First-principles data

A freestanding sheet of boron monophosphide (BP) was studied in DFT-HSE06, where its VBM depth below vacuum equals 5.44 eV. Within DFT-PBE, substitutional Zr on the Sc site in rhombohedral AlGa2O6Sc in R3, No. 146 (1 out of 4) is found to have a cell parameter a of 5.127 Å, a c lattice constant of 13.65 Å, a mean dopant–neighbour distance over the 6 closest atoms of 2.126 Å and a change in cell volume per atom of 2.008 %. Within PET-OMat-S (machine-learned potential), a neutral Li interstitial in C in Fd-3m (32-atom cell, from the pure elements) is found to have a defect formation enthalpy ΔHf of 4.28 eV. Within DFT-PBE, substitutional O on the N site in osbornite (titanium(III) nitride) (12.5% O doping) is found to have a D(E) averaged from about 0.4 eV below to about 0.4 eV above EF of 0.393 states/eV per atom. Within PBEsol+D3(BJ), Sb substituting for Se (site 3 of 3) in Cd2SeTe in Cm (16.7% Sb) (remark: doubtful) is found to have a net μ_spin per cell of 0.001 Bohr magnetons and a maximum local spin moment of 0.000 Bohr magnetons. Substitutional I on the S site (site 1 of 3) in trigonal ordered SnS1.5Se0.5 in P3m1, No. 156 (8.33% I doping) was studied in PBE+D3(BJ), where its cell parameter a equals 3.742 Å, its c lattice constant equals 12.05 Å, its mean dopant–neighbour distance over the 3 closest atoms equals 3.024 Å and its change in cell volume per atom equals 4.618 %. Within DFT-PBEsol, substitutional C on the N site in orthorhombic zirconium(III) nitride (ZrN) in Cmcm, No. 63 (doped with 6.25% carbon and biaxially strained by -1.5% in the (11-20) plane) is found to have a cell parameter a of 3.202 Å, a cell length b of 5.400 Å, a c lattice constant of 5.360 Å, a mean dopant–neighbour distance over the 6 closest atoms of 2.263 Å and a change in cell volume per atom of 0.285 %. Within DFT-PBEsol, monoclinic HfSe8Sn2Zr in C2, No. 5 is found to have an electron band mass of 0.63 m_0. The (11-20) surface plane of rhombohedral ordered Sc0.75In0.25N in R-3m, No. 166 (8.0 Å thick film) was studied in DFT-PBE (remark: doubtful: it includes the strain energy of another functional's geometry), where its surface energy equals 2.44 J/m². rhombohedral Co3NiSi4 in R3, No. 146 was studied in DFT-r2SCAN, where its D(E) averaged from about 0.4 eV below to about 0.4 eV above EF equals 0.335 states/eV per atom. Within SevenNet-0 (machine-learned potential), the (100) surface of La4BiSb in I4mm (9.4 Å film) is found to have a surface energy of 0.49 J/m². trigonal MnSe2Zn in P3m1, No. 156 was studied in DFT-PBE, where its theoretical energy band gap equals 0.27 eV. Within r²SCAN+D3(BJ)-ATM, a freestanding sheet of monoclinic SSeW in Pm, No. 6 (4 layers thick) is found to have a theoretical energy band gap of 0.65 eV. As measured, SSeW (P3m1) has an optical gap of 1.89 eV (film, 1 layer, 4 K, reflectance contrast and photoluminescence). Within RPBE, the (11-20) surface plane of rhombohedral BInP2 in R3m, No. 160 (7.4 Å thick film) is found to have an electron affinity χ of 4.26 eV. Within DFT-PBE, a neutral H interstitial defect in monoclinic ordered Ga0.8Al0.2Sb in Cm, No. 8 (30-atom supercell, elemental reference states) (remark: doubtful) is found to have a defect formation enthalpy ΔHf of 1.28 eV. Pd2GeSi in Pmn21 was studied in PET-OMAD-S (machine-learned potential), where its E_f equals -0.57 eV/atom.